DFT results

crystal & space group & system & theory & calculated band gap [eV] & measured \\
\hline
V$_{2}$ZrS$_{3}$Se$_{3}$ & P3m1, trigonal & - & rMS-RPBEl & 0.0 & - \\
MoFe3Si2 & P4/mmm & - & PBEsol & 0.0 & - \\
τ-AlMn & - & uniaxial strain ε = +0.5% along [100] & HSE06 & 0.0 & - \\
MgO & R$\bar{3}$m, rhombohedral & - & DD-r²SCANH & 7.8 & MgO (magnesia, Fm-3m): band gap = 7.8 eV \\
Ni3Sn & P63/mmc & +1.2% uniaxial strain along [1-100] & HSEsol+SOC & 0.0 & unstrained Ni3Sn (P63/mmc): band gap = 0 eV (a metal, no gap) \\
RhMo$_{3}$ & Pm$\bar{3}$n, cubic & - & HSE06 & 0.0 & - \\
Sn$_{2}$HfO$_{6}$ & R$\bar{3}$, rhombohedral & pressurized to 2 GPa & HSE06+D3(BJ) & 4.2 & - \\
IrLiK$_{2}$Br$_{6}$ & P$\bar{3}$m1, trigonal & - & HSE06 & 3.0 & - \\
AlZr$_{4}$ & I4/m, tetragonal & - & WC & 0.0 & - \\
Cu$_{2}$BaO$_{3}$ & Cmmm, orthorhombic & - & SCAN & 0.0 & - \\
Al$_{4}$SbP$_{3}$ & P2$_{1}$, monoclinic & at the lattice parameters of Al$_{4}$SbAs$_{3}$ & r2SCAN & 0.8 & - \\
Ga$_{5}$PAs$_{4}$ & I$\bar{4}$, tetragonal & - & HSE06 & 1.6 & Ga5PAs4 (alloy, F-43m): band gap = 1.62 eV (300 K) \\
Cd5STe4 & I-4m2 & - & rMGGAC & 1.9 & - \\
CaCo$_{2}$Ge$_{2}$Y & #12 & - & HSE06 & 0.0 & - \\
AlAu & P6$_{3}$/mmc, hexagonal & at the lattice parameters of AuSn & vdW-DF2 & 0.0 & unstrained AlAu (monoclinic B31, P21/m): band gap = 0 eV (metallic, no gap) \\
Bi$_{2}$STeBr$_{2}$ & P3m1, trigonal & at the lattice parameters of Bi$_{2}$STeCl$_{2}$ & DD-RSH-CAM & 1.7 & - \\
CoTiGe & P$\bar{6}$2m, hexagonal & uniaxial strain ε = -2.4% along [11$\bar{2}$0] & optB88-vdW & 0.0 & - \\
Al$_{2}$GaP$_{3}$ & P3m1, trigonal & pressurized to 4 GPa & WC & 1.3 & - \\
InTi$_{3}$ & I4/mmm, tetragonal & uniaxial strain ε = +2% along [001] & HSE06 & 0.0 & - \\
PdSrP & I4$_{1}$md, tetragonal & uniaxial strain ε = -1% along [100] & r2SCAN & 0.0 & - \\
CuCs$_{5}$O$_{2}$Te & P4/mmm, tetragonal & pressurized to 0.5 GPa & LDA+U & 1.0 & - \\
δ′-Ti$_{2}$N & I4$_{1}$/amd, tetragonal & biaxially strained by +2% in the (001) plane & PBEsol & 0.0 & - \\
Cu$_{2}$RhSc & P4/mmm, tetragonal & - & HSE06 & 0.0 & - \\
SnHgNa$_{2}$Cl$_{6}$ & R3, rhombohedral & - & LDA & 1.6 & - \\